DFT results

Formula, Space group, System, Functional, Remark, Result, lab value
La2AgSi3 (lanthanum silver silicide), No. 187, "(11-20) surface, 4.2 Å thick", r²SCAN+SOC, doubtful: it includes the strain energy of another functional's geometry, surface energy per unit area 1.09 J/m², -
RhCu5 intermetallic, No. 155, "neutral Cu-site vacancy (next to 9 Cu and 3 Rh), 24-site supercell", HSE12s, -, DOS within ~0.4 eV of EF 0.289 states/eV per atom, -
BeCd3Te4 (beryllium cadmium telluride), No. 121, -, MACE-MPA-0 (machine-learned potential), -, shear modulus (VRH average) 15.00 GPa; Young's modulus (Voigt–Reuss–Hill average) 40.01 GPa; c11 51.82 GPa; c12 33.82 GPa; c13 34.51 GPa; c33 51.25 GPa, -
MgAg2TiS4, I-4, "(100) surface, 8.5 Å film", r²SCAN+D3(BJ)-ATM, doubtful: it includes the strain energy of another functional's geometry, surface energy per unit area 0.67 J/m², -
NaMgSb, P4/nmm, -, r²SCAN+D4, -, "theoretical direct gap Eg,dir 1.627 eV", -
YLuSi2 (yttrium lutetium silicide), No. 6, -, r2SCAN meta-GGA, -, bulk modulus B0 97 GPa, -
Ag2V3S6Te(10-10) surface, No. 189, 4.7 Å thick, DFT (PBEsol), -, DOS within ~0.2 eV of EF 0.544 states/eV per atom, -
Ga7Te10 (gallium telluride), No. 155, "substitutional Ge on the Te site (site 1 of 5), 1/20 substitution", SevenNet-l3i5 (machine-learned potential), -, substitutional energy 1.28 eV, -
RhCo2Ni intermetallic, No. 99, "(110) surface, 3.6 Å thick", DFT (PBEsol), -, E_vac − EF 4.89 eV, -
RhCu4Al5 intermetallic, -, "slab model of the (110) surface, parent-cubic {310} orientation, thickness of about 9 Å, with replacement of the outermost copper by cobalt", DFT (PBEsol), -, E_vac − EF 4.26 eV, -
Al2SeSCl2, No. 6, -, HSE06+D3, -, bulk modulus B0 21 GPa, -
YGeS(100) surface, No. 139, 5.6 Å thick, HSE06 hybrid DFT, doubtful: it includes the strain energy of another functional's geometry, surface energy per unit area 1.12 J/m², -
Ga4PSb3, No. 8, -, r2SCAN meta-GGA, -, volume 26.6 A^3/atom, -
AgInTe2 (silver indium telluride), No. 33, -, N12-SX, -, theoretical bandgap 1.00 eV, "AgInTe2 (chalcopyrite, I-42d): band gap 0.96 eV"
SnSi3S4Te4, No. 1, -, HSE06+D3(BJ), -, photon energy at which the absorption coefficient reaches 10 μm⁻¹ 2.639 eV; reflectance R at λ = 589 nm 22.80 %; index of refraction n for 589 nm light 2.828; extinction coefficient k at 589 nm 0.010; index of refraction n for 193 nm light 2.324; extinction coefficient k at 193 nm 1.665, -
CsCl-type CsH(110) surface, -, 15.8 Å thick, DFT (PBEsol), -, surface energy per unit area 0.19 J/m², -
Be2GeSiAsP3, No. 1, -, DFT (PBEsol), -, theoretical bandgap 0.61 eV, -
Cd2Hg4Se3S3, No. 1, -, Stillinger-Weber (force field), -, polycrystalline shear wave velocity 1.895 km s⁻¹; ΘD (elastic) 211.8 K, -
TiRuRhAl, F-43m, "Zn substituting for Al, 1 in 8", r2SCAN meta-GGA, -, DOS within ~0.4 eV of EF 0.232 states/eV per atom, -
In7AlP4As4, No. 6, "neutral In-site vacancy (site 7 of 7), 32-site supercell", HSE06 hybrid DFT, "doubtful: the moment doesn't fit the electron count, so bands are partly filled on this k-mesh", theoretical largest spacing between adjacent energy levels near the Fermi level 0.483 eV; theoretical energy gap between occupied and unoccupied states 0.000 eV; total spin magnetic moment of the cell 2 μB; largest local spin magnetic moment μ_spin 0.301 μB, -
CsCu5Se3 (cesium copper selenide), No. 51, "(100) surface, 5.0 Å thick", DFT (PBEsol), -, theoretical bandgap 0.21 eV, bulk CsCu5Se3 (Pmma): band gap 1.4 eV (optical absorption)
Mg2La3In intermetallic, No. 123, -, DFT (PBEsol), -, volume 29.8 A^3/atom, -
CrGeO4(100) surface, No. 109, 9.3 Å thick, r2SCAN meta-GGA, -, DOS within ~0.2 eV of EF 0.204 states/eV per atom; spin polarization near the Fermi level 100 %; largest local spin magnetic moment μ_spin 2.264 μB, -
CrMn2Pt intermetallic, No. 123, "neutral Cr-on-Pt antisite defect, 32-site supercell", PBEsol+DMFT, -, maximum dynamically screened moment of a d shell in the paramagnetic state 3.938 μB; max. instantaneous d moment 4.098 μB, -
K2TiFeO6 (potassium titanium iron oxide), No. 99, "neutral O-site vacancy (next to 1 Fe), pure-element reservoirs, 40-atom supercell", DFT (PBEsol), -, defect formation energy 1.22 eV, -
PtAgCuAl3 intermetallic, No. 25, "neutral Al-site vacancy (site 1 of 3), 24-site supercell", HSE06 hybrid DFT, -, DOS within ~0.4 eV of EF 0.327 states/eV per atom, -
TaNi2P2 (tantalum nickel phosphide), No. 164, "(10-11) surface, 13.8 Å thick", r2SCAN meta-GGA, -, surface energy per unit area 1.10 J/m², -
Ca3Cu2Al7 intermetallic, No. 12, "(100) surface, 9.0 Å thick", SG4, -, DOS within ~0.2 eV of EF 0.473 states/eV per atom, -
CuMnBiSe3 (copper manganese bismuth selenide), No. 11, "(010) surface, 7.8 Å thick", PBEsol+DMFT, not the ground state, maximum dynamically screened moment of a d shell in the paramagnetic state 4.768 μB; max. instantaneous d moment 4.793 μB, -
BaPt2As2 (barium platinum arsenide), No. 139, "neutral Pt-on-As antisite defect (6-fold site), pure-element reservoirs, 30-atom supercell", DFT (PBEsol), -, defect formation energy 1.20 eV, -
NbVW intermetallic, No. 74, "neutral W-site vacancy, pure-element reservoirs, 36-atom supercell", r²SCAN+SOC, doubtful: it includes the strain energy of another functional's geometry, defect formation energy 3.71 eV, -
B5P2As2Sb, No. 160, -, r2SCAN meta-GGA, -, lattice parameter a 3.385 Å; c 41.53 Å, -